DFT results

Within rVV10, monoclinic C<sub>10</sub>H<sub>10</sub>Br<sub>4</sub>N<sub>2</sub>Zn in P2<sub>1</sub>/c is found to have a calculated energy band gap of 1.66 eV. tetragonal Co<sub>2</sub>WGe<sub>2</sub> in I4/mmm was studied in PBEsol+SOC, where its calculated energy band gap equals 0.00 eV. tetragonal ZrNb<sub>2</sub>N in P4/nmm was studied in vdW-DF2, where its calculated energy band gap equals 0.00 eV. Within PBEsol, orthorhombic Pd<sub>2</sub>CoNi<sub>4</sub> in Imm2 (lattice parameters set to Fe<sub>2</sub>CoNi<sub>4</sub> values) is found to have a calculated energy band gap of 0.00 eV. Within AM05, NaGaTe2 in P-4m2 (+0.5% biaxial strain in the (001) plane) is found to have a calculated energy band gap of 0.33 eV. Within rev-vdW-DF2, monoclinic BaSr<sub>2</sub>S<sub>3</sub> in C2/m is found to have a calculated energy band gap of 2.52 eV. Within DD-r2SCANH, triclinic C<sub>10</sub>H<sub>2</sub>CuF<sub>12</sub>O<sub>4</sub> in P-1 (under 4 GPa pressure) is found to have a calculated energy band gap of 5.48 eV. triclinic ordered NaTlAs<sub>0.75</sub>P<sub>0.25</sub> in P1 was studied in r²SCAN, where its calculated energy band gap equals 0.00 eV. Within N12, In3AlGa2P3Sb3 in P31c (remark: doubtful: the gap is so narrow that the bands may be crossed or inverted) is found to have a calculated energy band gap of 0.11 eV. ε-titanium monoxide ((0001) biaxial strain, ε<sub>∥</sub> = +1.5%, ε<sub>⊥</sub> = 0) was studied in HSE06, where its calculated energy band gap equals 0.00 eV. Ti2Mo5Co in Pmmm (+1% uniaxial strain along [100]) was studied in r²SCAN, where its calculated energy band gap equals 0.00 eV. Within MS-B86bl, cubic TiIrCo<sub>4</sub> in F-43m (remark: doubtful) is found to have a calculated energy band gap of 0.00 eV. cubic Pt<sub>3</sub>Al in Pm-3m was studied in MN12-SX, where its calculated energy band gap equals 0.00 eV. monoclinic K<sub>4</sub>NiO<sub>4</sub> in C2/m (lattice parameters set to Rb<sub>4</sub>NiO<sub>4</sub> values) was studied in HSE06, where its calculated energy band gap equals 1.42 eV. orthorhombic Ga<sub>2</sub>ZnN in Cmcm was studied in r²SCAN, where its calculated energy band gap equals 0.00 eV. Pb2BiNbO6 in C2/m was studied in WC, where its calculated energy band gap equals 1.70 eV. Within LAK, tetragonal WMo<sub>2</sub>Pt<sub>2</sub> in I4mm is found to have a calculated energy band gap of 0.00 eV. Within DD-r2SCANH, tetragonal ordered MgSn<sub>0.5</sub>Si<sub>0.5</sub>N<sub>2</sub> in I-42m (under 1.5 GPa pressure) is found to have a calculated energy band gap of 3.36 eV. Within LDA, trigonal Tl<sub>2</sub>WF<sub>6</sub> in P-3m1 is found to have a calculated energy band gap of 0.00 eV. Within r2SCAN+rVV10, hexagonal Ge<sub>2</sub>Bi<sub>2</sub>Te<sub>5</sub> in P-3m1 (biaxial ε<sub>∥</sub> = -2.4%, (0001) plane) is found to have a calculated energy band gap of 0.52 eV. C9H3Cl2NO2S in C2/c was studied in HSE12, where its calculated energy band gap equals 4.05 eV. Within HSE06, ZrTiV3Ni in R3m is found to have a calculated energy band gap of 0.00 eV. Within HSE06, tetragonal Hf<sub>5</sub>MoIr<sub>4</sub> in P4/mmm is found to have a calculated energy band gap of 0.00 eV. tetragonal BeSc<sub>2</sub>SiN<sub>4</sub> in I-42m was studied in LDA, where its calculated energy band gap equals 1.50 eV. As measured, unstrained GaSe (R3m) has a band gap of 2.01 eV (295 K, photoluminescence peak). Within r2SCANh, γ-gallium selenide in R3m (uniaxial [11-20] strain of +1.5%) is found to have a calculated energy band gap of 1.82 eV. tetragonal Sc<sub>2</sub>PdPt in P4/mmm was studied in r²SCAN, where its calculated energy band gap equals 0.00 eV. rhombohedral ordered InTe<sub>0.5</sub>Se<sub>0.25</sub>S<sub>0.25</sub> in R3m (biaxial ε<sub>∥</sub> = +1.5%, (0001) plane) was studied in HSE06+D3, where its calculated energy band gap equals 0.76 eV. Within LDA, C20H16Br2 in P-1 is found to have a calculated energy band gap of 3.18 eV. monoclinic Ag<sub>2</sub>As<sub>2</sub>S<sub>7</sub> in C2/m (lattice parameters set to Ag<sub>2</sub>P<sub>2</sub>S<sub>7</sub> values) was studied in HSE06, where its calculated energy band gap equals 0.00 eV. monoclinic Pb<sub>3</sub>S<sub>2</sub>Te in C2/m (ordered C2/m structure) was studied in HSE06, where its calculated energy band gap equals 0.93 eV. Within HSE12s, Mn5CoIn6 in Immm is found to have a calculated energy band gap of 0.00 eV. monoclinic Au<sub>8</sub>AgPb<sub>2</sub> in C2/m was studied in PBEsol, where its calculated energy band gap equals 0.00 eV.